Computed values

| Formula | Space group | Case | Functional | Remark | Result | experiment |
|---|---|---|---|---|---|---|
| Ba$_2$SrAg | P4mm | - | DFT-HSE06 | - | mean density of states in a window of roughly ±0.2 eV centred on E$_F$ 0.968 states/eV per atom; Fermi velocity averaged over the Fermi surface 2.769 10⁵ m/s; shear modulus (VRH average) 8.13 GPa; E$_{VRH}$ 20.20 GPa; single-crystal elastic constant C11 29.25 GPa; single-crystal elastic constant C12 3.01 GPa | - |
| Sc$_2$TiGaC | P4/mmm | - | DFT-PBEsol | - | E$_f$ -0.68 eV per atom | - |
| Cs$_2$KZrOH$_5$ | I4mm | under uniaxial strain of -1% in the [100] direction | DFT-PBEsol | - | atomic volume 19.9 Å³/atom | - |
| Hf$_2$ZrSnSe$_8$ | P3m1 | - | r2SCAN+D3(BJ)-ATM | - | directional harmonic mean hole mass ⟨1/m$_h$*⟩⁻¹ 0.303 mₑ | - |
| ZnAlPO | Pca2$_1$ | - | DFT-HSE06 | - | computed E$_{gap}$ 2.27 eV | - |
| HfSeH2 | R3m | - | DFT (LDA) | - | computed smallest valence-to-conduction band gap at the same k-point 0.328 eV | - |
| KNa$_2$P | Fm-3m | - | SevenNet-l3i5+D3(BJ) (machine-learned potential) | - | E$_f$ -0.35 eV per atom | - |
| Sn$_5$SSe$_3$Te | R3m | under uniaxial strain of -1.5% in the [0001] direction | DFT-r2SCAN | - | mean lateral strain ε$_{lat}$ -0.088 % | - |
| SnSc$_4$Te$_7$ | P-3m1 | - | DFT-HSE06 | - | computed E$_{gap}$ 0.66 eV | - |
| B19 TiAu martensite | - | - | AM05 | - | total magnetic moment per atom 0.21 μB per atom | - |
| BaCaIrAgN | Imma | - | DFT (LDA) | - | E$_f$ -0.69 eV per atom | - |
| Tl$_2$CdGeS$_4$ | I-42m | - | DFT (LDA) | without LO-TO splitting | highest-frequency Γ mode without LO–TO splitting 369 cm^-1 | - |
| CaCu$_2$Se$_2$ | P-3m1 | - | GAM | - | bulk modulus 45 GPa | - |
| B2 MnPd | Pm-3m | +5.4% shear strain between [110] and [001] | DFT-PBEsol | not the ground state | frequency of the lowest Γ-point optical mode (negative values denote imaginary frequencies) 187.3 cm^-1 | - |
| Mg$_2$Ge$_2$PBi$_3$ | C2 | - | DFT-r2SCAN | doubtful: differences from other cells or methods may come from unequal k-meshes, smearings or other settings; without LO-TO splitting | highest-frequency Γ mode without LO–TO splitting 348 cm^-1 | - |
| LaPdGa | C2/m | - | r2SCAN+rVV10 | - | mean density of states in a window of roughly ±0.2 eV centred on E$_F$ 0.615 states/eV per atom | - |
| MgZrN$_2$ | R-3m | +2% (0001) biaxial strain | GW (G₀W₀@r2SCAN) | - | computed E$_{gap}$ 1.91 eV | - |
| C3BrN | P21/m | at 1 GPa | DFT (LDA) | - | atomic volume 15.6 Å³/atom | - |
| YGe$_2$ | P6/mmm | using the YSi$_2$ cell parameters | DFT-r2SCAN | without LO-TO splitting | highest-frequency Γ mode without LO–TO splitting 293 cm^-1 | - |
| zinc-blende lithium chloride | - | - | DFT-HSE06 | - | atomic volume 20.6 Å³/atom | LiCl (Fm-3m): volume = 17.00 Å³/atom (diffraction) |
| L12 PtNi$_3$ | - | - | rev-vdW-DF2 | - | computed E$_{gap}$ 0.00 eV | - |
| Li$_2$InGaTe$_4$ | I-4 | - | DFT-HSE06 | without LO-TO splitting | highest-frequency Γ mode without LO–TO splitting 322 cm^-1 | - |
| BeCu2GeTe4 | I-42m | - | DFT-HSE06 | - | atomic volume 25.8 Å³/atom | - |
| CoMn | R-3m | - | PET-OMat-S (machine-learned potential) | without LO-TO splitting | highest-frequency Γ mode without LO–TO splitting 236 cm^-1 | - |
| LaTi$_2$PdIr | I4mm | - | DFT-HSE06 | without LO-TO splitting | highest-frequency Γ mode without LO–TO splitting 276 cm^-1 | - |
| BaPtZnIn | R3m | - | DFT-PBEsol | - | frequency of the lowest Γ-point optical mode (negative values denote imaginary frequencies) 62.02 cm^-1; ρ$_{ab}$ (phonon-limited, 300 K) 24.19 micro-ohm cm; ρ$_c$ (phonon-limited, 300 K) 89.15 micro-ohm cm; e-ph coupling constant 0.500; electron mean free path at 300 K 8.742 nm | - |
| ScSbSe$_3$ | P2$_1$/m | under uniaxial strain of -2% in the [100] direction | rVV10 | - | strain energy 2.314 meV/atom; uniaxial stress σ (positive in tension) -1.371 GPa | - |
| MgLaAuP$_2$ | P3m1 | - | DFT-PBEsol | - | conduction-band effective mass 0.42 mₑ | - |
| Zr$_2$Sn$_2$PtS$_{10}$ | P-3m1 | pressure: 0.5 GPa | HSE06+D3(BJ) | - | computed smallest valence-to-conduction band gap at the same k-point 1.814 eV | - |
| CsK2OCl | P4/mbm | - | DFT (LDA) | - | atomic volume 27.1 Å³/atom | - |
| VZn$_3$ | Cmcm | - | DFT-PBEsol | - | atomic volume 13.7 Å³/atom | VZn3 (Pm-3m): volume = 14.24 Å³/atom (diffraction) |
| RuSn$_2$ | I4/mcm | -2% (110) biaxial strain | DFT-HSE06 | - | computed E$_{gap}$ 0.00 eV | - |